zinc-blende InAs (F-43m): theory against experiment

### Bulk modulus
| source | value | notes |
|---|---|---|
| optB86b-vdW | 52.2 GPa | calculated |
| PBE0 | 59.7 GPa | calculated |
| r²SCAN | 57 GPa | calculated |
| PET-MAD, Reuss's bound at 300 K, on a structure that the potential relaxed and DFT didn't | 54.3 GPa | calculated |
| vdW-DF-cx | 54.4 GPa | calculated |
| PBEsol | 55.81 GPa | calculated |
| LDA | 60 GPa | calculated |
| vdW-DF3-opt2 | 51.6 GPa | calculated |
| RPBE | 43.5 GPa | calculated |
| r²SCANh | 60.7 GPa | calculated |
| r²SCAN0 | 64.4 GPa | calculated |
| PBE+D3 | 50.42 GPa | calculated |
| PBE | 48.41 GPa | calculated |
| HSE06 | 57.5 GPa | calculated |
| measured | 58 GPa | cubic |
| measured | 61 GPa | - |
| measured | 60 GPa | zincblende |
| measured | 57.9 GPa | zincblende |

### Electron mass
| source | value | notes |
|---|---|---|
| HSE06 with spin-orbit coupling where it matters, over all directions | 0.03 m_e | calculated |
| r²SCAN+rVV10 | 0.017 m_e | calculated |
| measured | 0.023 m_e | cubic |
| measured | 0.024 m_e | 300 K |
| measured | 0.022 m_e | 300 K |

### Static dielectric constant
| source | value | notes |
|---|---|---|
| HSE06 | 15.2 | calculated |
| HSE06+D3 | 13.8 | calculated |
| HSEsol | 14.7 | calculated |
| measured | 15.15 | 4 K, infrared optical data |
| measured | 14.55 | infrared optical data |
| measured | 15.1 | zincblende, 300 K |
| measured | 15.2 | zincblende, 298 K |

### Pressure slope of the gap
| source | value | notes |
|---|---|---|
| r²SCAN+rVV10 | 90.6 meV/GPa | calculated |
| measured | 98 meV/GPa | - |
| measured | 100 meV/GPa | direct |
| measured | 102 meV/GPa | direct gap |

### Debye temperature
| source | value | notes |
|---|---|---|
| r²SCAN0 | 263 K | calculated |
| LAK | 249 K | calculated |
| PBE0 | 256 K | calculated |
| LDA | 242 K | calculated |
| PBEsol | 236 K | calculated |
| HSE06+D3 | 256 K | calculated |
| PET-OMAD-S (machine-learned potential) | 236.9 K | calculated |
| PBE+D3 | 232 K | calculated |
| HSE06 | 252 K | calculated |
| r²SCAN | 245 K | calculated |
| revPBE | 230 K | calculated |
| RPBE | 229 K | calculated |
| revPBE+D3 | 230 K | calculated |
| r²SCANh | 255 K | calculated |
| measured | 247 K | zinc blende |
| measured | 249 K | sphalerite |

### C11
| source | value | notes |
|---|---|---|
| revPBE+D3 | 76.2 GPa | calculated |
| HSE06+D3 | 91.1 GPa | calculated |
| PBE0 | 87.1 GPa | calculated |
| r²SCAN | 82.2 GPa | calculated |
| PBEsol | 78.52 GPa | calculated |
| HSE06 | 83.9 GPa | calculated |
| B3LYP | 74.9 GPa | calculated |
| PET-OMAD-S (machine-learned potential) | 76.65 GPa | calculated |
| r²SCAN0 | 93.2 GPa | calculated |
| rVV10 | 67.6 GPa | calculated |
| PET-OMat-S (machine-learned potential) | 72.17 GPa | calculated |
| PET-MAD-S 1.6 (machine-learned potential) | 74.39 GPa | calculated |
| PBE | 70.6 GPa | calculated |
| LDA | 84.3 GPa | calculated |
| measured | 83.3 GPa | cubic ZnS structure |
| measured | 83.29 GPa | zincblende, 298 K, n-type, ultrasound |

### Grüneisen parameter at 300 K
| source | value | notes |
|---|---|---|
| r²SCAN+rVV10 | 0.63 | calculated |
| PET-OMAD-S (machine-learned potential) | 0.704 | calculated |
| PBE | 0.706 | calculated |
| PBEsol | 0.597 | calculated |
| measured | 0.54 | 298 K |
| measured | 0.57 | high-temperature value, thermal expansion |

### C44
| source | value | notes |
|---|---|---|
| PBE | 33.49 GPa | calculated |
| MACE-MPA-0 (machine-learned potential) | 30.26 GPa | calculated |
| revPBE+D3 | 34.5 GPa | calculated |
| B3LYP | 37.4 GPa | calculated |
| r²SCANh | 40 GPa | calculated |
| LDA | 37.9 GPa | calculated |
| PBE0 | 40.1 GPa | calculated |
| GFN1-xTB (tight binding) | 18.55 GPa | calculated |
| BEEF-vdW | 32.1 GPa | calculated |
| r²SCAN+rVV10 | 38.5 GPa | calculated |
| HSE06 | 39.4 GPa | calculated |
| PBEsol | 35.36 GPa | calculated |
| r²SCAN | 38.2 GPa | calculated |
| PET-OMat-S (machine-learned potential) | 34.33 GPa | calculated |
| measured | 39.6 GPa | single crystal, 300 K |

### Lattice thermal conductivity at 300 K
| source | value | notes |
|---|---|---|
| Boltzmann equation in r²SCAN+rVV10 | 26.81 W/(m K) | calculated |
| Boltzmann equation in the hybrid HSE06, by the Boltzmann equation in HSE06 | 27.98 W/(m K) | calculated |
| r²SCAN+rVV10 | 27 W/(m K) | calculated |
| measured | 0.26 W/(cm K), or 26 W/(m K) | thermal conductivity, zincblende |
| measured | 0.27 W/(cm K), or 27 W/(m K) | thermal conductivity, zincblende |
| measured | 30 W/(m K) | thermal conductivity, 300 K |

### Highest zone-center phonon (calculated without LO-TO splitting)
| source | value | notes |
|---|---|---|
| GFN1-xTB (tight binding) | 228 cm⁻¹ | calculated |
| LDA | 214.6 cm⁻¹ | calculated |
| r²SCAN | 210.2 cm⁻¹ | calculated |
| r²SCAN+rVV10 | 213 cm⁻¹ | calculated |
| HSEsol | 219 cm⁻¹ | calculated |
| HSE06 | 213 cm⁻¹ | calculated |
| optB86b-vdW | 205 cm⁻¹ | calculated |
| PBE | 200.4 cm⁻¹ | calculated |
| PBEsol | 208.7 cm⁻¹ | calculated |
| PET-OMat-S (machine-learned potential) | 198.8 cm⁻¹ | calculated |
| BEEF-vdW | 196 cm⁻¹ | calculated |
| PBEsol+D3(BJ)-ATM | 216 cm⁻¹ | calculated |
| PBE0 | 215 cm⁻¹ | calculated |
| SCAN | 210 cm⁻¹ | calculated |
| measured | 217.3 cm⁻¹ | zinc blende, 300 K, Raman |
| measured | 217.4 cm⁻¹ | zincblende, 300 K, polarized micro-Raman |